How well do first-principles methods describe 2H-CuFeO2 (P63/mmc)?

Volume. Calculations give 11.61 Å³/atom with PBE, 11.32 Å³/atom with r2SCAN and 11.43 Å³/atom with r2SCAN+U. Experiment gives 11.42 Å³/atom (diffraction).